{"compound": "Zn4AsPN6", "space_group": "No. 8", "system": "(010)-plane biaxial strain: +1%", "method": "PBEsol", "remark": "without LO-TO splitting", "top optical phonon [cm⁻¹]": 925}
{"compound": "GaSeCl", "space_group": "No. 11", "method": "BEEF-vdW", "remark": "without LO-TO splitting", "top optical phonon [cm⁻¹]": 402}
{"compound": "NO2", "space_group": "No. 2", "system": "at 2 gigapascals", "method": "r²SCAN+D3(BJ)", "remark": "without LO-TO splitting", "top optical phonon [cm⁻¹]": 1770, "observed": "NO2 (Im-3) at ambient pressure: highest zone-centre phonon 1724 cm⁻¹ (Raman)"}
{"compound": "LiI", "space_group": "No. 164", "system": "-0.5% strain applied along the [1-100] axis", "method": "HSE06+D3", "remark": "without LO-TO splitting", "top optical phonon [cm⁻¹]": 291, "observed": "LiI (Fm-3m): highest zone-centre phonon 144 cm⁻¹ (film, far-infrared transmission)"}
{"compound": "Pd3S", "space_group": "No. 63", "method": "r2SCAN", "remark": "without LO-TO splitting", "top optical phonon [cm⁻¹]": 361}
{"compound": "K5H4F", "space_group": "R-3m", "system": "+3.6% shear strain between [0001] and [11-20]", "method": "r2SCAN", "remark": "without LO-TO splitting", "top optical phonon [cm⁻¹]": 815}
{"compound": "LaAgTe", "space_group": "P4/nmm", "method": "PET-OMat-S (machine-learned potential)", "remark": "without LO-TO splitting", "top optical phonon [cm⁻¹]": 140}
{"compound": "AgHg2GaTe4", "space_group": "No. 121", "system": "(001)-plane biaxial strain: +2.4%", "method": "PET-OMAD-S+D3(BJ) (machine-learned potential)", "remark": "without LO-TO splitting", "top optical phonon [cm⁻¹]": 204}
{"compound": "tetragonal rutile SnO2", "system": "+1.6% strain along the [110] axis, no transverse cell relaxation", "method": "rigid-ion Morse (force field)", "remark": "without LO-TO splitting", "top optical phonon [cm⁻¹]": 836, "observed": "unstrained SnO2 (rutile, P42/mnm): highest zone-centre phonon 779.5 cm⁻¹ (powder, 80 K, Raman spectroscopy)"}
{"compound": "AgSn2Sb", "space_group": "No. 160", "method": "PET-OMAD-S (machine-learned potential)", "remark": "without LO-TO splitting", "top optical phonon [cm⁻¹]": 136}
{"compound": "BaAuZn2", "space_group": "No. 160", "method": "HSE06", "remark": "without LO-TO splitting", "top optical phonon [cm⁻¹]": 172}
{"compound": "MgAg2Cu", "space_group": "I4/mmm", "system": "+2.4% biaxial strain in the (110) plane, other dimensions held", "method": "PBEsol", "remark": "without LO-TO splitting", "top optical phonon [cm⁻¹]": 247}
{"compound": "Ba2Sn3O8", "space_group": "No. 12", "system": "under biaxial strain of +1.5% in the (001) plane, other dimensions fixed", "method": "SevenNet-l3i5 (machine-learned potential)", "remark": "without LO-TO splitting", "top optical phonon [cm⁻¹]": 566}
{"compound": "Pb3Sn2SeTe4", "space_group": "R-3m", "system": "+0.8% biaxial strain in the (11-20) plane", "method": "PET-OMat-S (machine-learned potential)", "remark": "without LO-TO splitting", "top optical phonon [cm⁻¹]": 136}
{"compound": "Ta2Ti5", "space_group": "No. 139", "method": "r2SCAN", "remark": "without LO-TO splitting", "top optical phonon [cm⁻¹]": 236}
{"compound": "PdAl2", "space_group": "No. 225", "method": "MEAM (force field)", "remark": "without LO-TO splitting", "top optical phonon [cm⁻¹]": 334}
{"compound": "NaCuC2", "space_group": "P4/mmm", "system": "+2% biaxial strain in the (110) plane, other dimensions held", "method": "r²SCAN+D4", "remark": "without LO-TO splitting", "top optical phonon [cm⁻¹]": 1946}
{"compound": "Rb4RhO4", "space_group": "No. 12", "method": "PBEsol", "remark": "without LO-TO splitting", "top optical phonon [cm⁻¹]": 643}
{"compound": "CaCd2PdPt", "space_group": "No. 63", "system": "keeping the CaMg2PdPt lattice", "method": "PBEsol", "remark": "without LO-TO splitting", "top optical phonon [cm⁻¹]": 238}
{"compound": "Li2MgZnBi2", "space_group": "P-4m2", "method": "BEEF-vdW", "remark": "without LO-TO splitting", "top optical phonon [cm⁻¹]": 234}
{"compound": "K2HgSiS2Se2", "space_group": "No. 5", "method": "PBEsol", "remark": "without LO-TO splitting", "top optical phonon [cm⁻¹]": 513}
{"compound": "Au2InSn", "space_group": "No. 160", "method": "PET-OMAD-S (machine-learned potential)", "remark": "without LO-TO splitting", "top optical phonon [cm⁻¹]": 140}
{"compound": "MgScCu2", "space_group": "No. 194", "method": "PBEsol", "remark": "without LO-TO splitting", "top optical phonon [cm⁻¹]": 302}
{"compound": "SrCo2Ge2", "space_group": "No. 139", "method": "PBEsol", "remark": "without LO-TO splitting", "top optical phonon [cm⁻¹]": 299}
{"compound": "TaCo2In", "space_group": "No. 225", "method": "HSE06", "remark": "without LO-TO splitting", "top optical phonon [cm⁻¹]": 213}
{"compound": "Mg5STe4", "space_group": "No. 160", "method": "HSE06", "remark": "without LO-TO splitting", "top optical phonon [cm⁻¹]": 367}
{"compound": "PbMg2ZnSeTe3", "space_group": "No. 38", "method": "PET-MAD-S 1.6 (machine-learned potential)", "remark": "without LO-TO splitting", "top optical phonon [cm⁻¹]": 223}
{"compound": "AgMg3Zn2", "space_group": "Amm2", "method": "r2SCAN", "remark": "without LO-TO splitting", "top optical phonon [cm⁻¹]": 301}
{"compound": "La2Y2PSbBi2", "space_group": "No. 10", "system": "(100)-plane biaxial strain: +2.4%", "method": "PET-MAD-S 1.6 (machine-learned potential)", "remark": "without LO-TO splitting", "top optical phonon [cm⁻¹]": 200}
{"compound": "Au2AgZn", "space_group": "P4/mmm", "method": "MACE-MPA-0 (machine-learned potential)", "remark": "without LO-TO splitting", "top optical phonon [cm⁻¹]": 152}
{"compound": "InGa4P2As3", "space_group": "R3m", "system": "-1.2% biaxial strain in the (0001) plane", "method": "r2SCAN", "remark": "without LO-TO splitting", "top optical phonon [cm⁻¹]": 379}
{"compound": "GaAl3P2Bi2", "space_group": "No. 160", "method": "SevenNet-0 (machine-learned potential)", "remark": "without LO-TO splitting", "top optical phonon [cm⁻¹]": 427}